magnesium boron nitride (P4/mmm) by DFT (PBEsol) -> elastic constant C33 266.0 GPa, elastic constant C44 21.24 GPa, Poisson's ratio (Hill average) 0.312, longitudinal speed of sound in a polycrystal 8.178 km/s, transverse speed of sound in a polycrystal 4.274 km/s, elastic Debye temperature 646.7 K
orthorhombic lanthanum tantalate by DFT (r2SCAN) -> computed band gap 3.89 eV
MgAgAs-type ScAuSn, -3% axial strain in the [001] direction by DFT (PBEsol) -> energy relative to the unstrained cell 6.644 meV/atom, uniaxial stress, positive in tension -3.183 GPa
Cs$_{2}$LiTlCl$_{6}$ (Fm$\bar{3}$m) by DFT (PBEsol) (remark: without LO-TO splitting) -> highest zone-center phonon 262 cm⁻¹
nickel disilicide (Cmce) by hybrid DFT (HSE06) -> density of states within about 0.4 eV of the Fermi level 0.231 states/eV per atom
Nb$_{2}$Pt (I4/mcm), under biaxial strain of +1.6% in the (001) plane by hybrid DFT (HSE06) (remark: without LO-TO splitting) -> highest zone-center phonon 279 cm⁻¹
zirconium germanate (Cmmm), under biaxial strain of -3% in the (001) plane by GAM -> volume 11.1 Å³ per atom; vs measured: unstrained ZrGeO4 (I41/a): volume = 10.41 Å³/atom (diffraction)
MgBeZn2O4 (P3m1) by MS1 -> formation energy -2.00 eV per atom
ZrVRu2 (P4/mmm), on the lattice of ZrTaRu2 by SCAN+rVV10 (remark: doubtful) -> magnetic moment 0.21 μB per atom
Al2CO (R-3m), +2.25% biaxial strain in the (10-10) plane by PET-OMat-S (machine-learned potential) -> volume 10.5 Å³ per atom
Hg2Pd3 (C2/m) by hybrid DFT (HSE06) -> computed band gap 0.00 eV
half-Heusler TaRhSn by DFT (r2SCAN) -> formation energy -0.52 eV per atom